First-principles data

crystal	symmetry	system	theory	result	experimental value
Sn4As3	R-3m	-	optB86b-vdW	unit cell dimension a 4.117 angstrom; unit-cell parameter c 36.315 angstrom	a = 4.09, c = 36.06 Å (laitakarite type)
cubic Be3Mn4Si3O12S	P-43n	-	vdW-DF3-opt2	bulk modulus B 117 GPa	bulk modulus 111 GPa (helvite, single crystal, single-crystal compression)
tetragonal Li2EuGeS4	I-42m	-	revPBE+D3	calculated lowest direct bandgap 0.16 eV	-
β-cadmium tellurite	-	structure relaxed at the r²SCAN level	HSE	calculated Eg 3.8 eV	CdTeO3 (phase not stated): band gap 3.9 eV (direct)
cubic Laves phase CaAl2	-	-	PBE0	unit cell dimension a 8.006 angstrom	a = 8.04 Å (C15 (Cu2Mg type), diffraction)
TbIG (terbium iron garnet)	-	-	PBE+U	elastic constant C33 242 GPa; elastic constant C44 68.6 GPa; elastic constant C66 68.6 GPa	-
hexagonal Pr3Ga3Ge2O10S3	P-62c	-	vdW-DF3-opt2	formation energy from the elements -2.3 eV/atom	-
hausmannite (manganese(II,III) oxide)	-	-	MS2	elastic constant C33 161 GPa; elastic constant C44 45.0 GPa; elastic constant C66 24.9 GPa	-
orthorhombic Ba3GeS5	Pnma	-	r2SCAN+D3	unit cell dimension a 12.007 angstrom; unit cell dimension b 9.558 angstrom; unit-cell parameter c 8.606 angstrom	a = 12.053, b = 9.55, c = 8.598 Å (296 K, diffraction, on the paper's own axes)
hexagonal ferric selenite (Fe2(SeO3)3)	P6_3/m	-	r2SCANh	calculated lowest direct bandgap 3.26 eV	-
monoclinic KZn4(BO3)3	P2/c	structure relaxed at the r²SCAN level	HSE	calculated Eg 4.8 eV	-
La5Si3	I4/mcm	-	AM05	formation energy from the elements -0.6 eV/atom	-
monoclinic Ga4SnSe7	Pc	-	vdW-DF2	formation energy from the elements -0.6 eV/atom	-
NH4Cl	P-43m	-	HSEsol	calculated Eg 6.5 eV	-
hexagonal WC	P-6m2	-	PBE0	elastic constant C33 1078 GPa; elastic constant C44 348 GPa; elastic constant C66 270 GPa	C33 972 GPa (single crystal), C44 328 GPa (single crystal, ultrasonic pulse-echo)
tetragonal Na3WO4Cl	P4/nmm	-	vdW-DF3-opt2	formation energy from the elements -2.2 eV/atom	-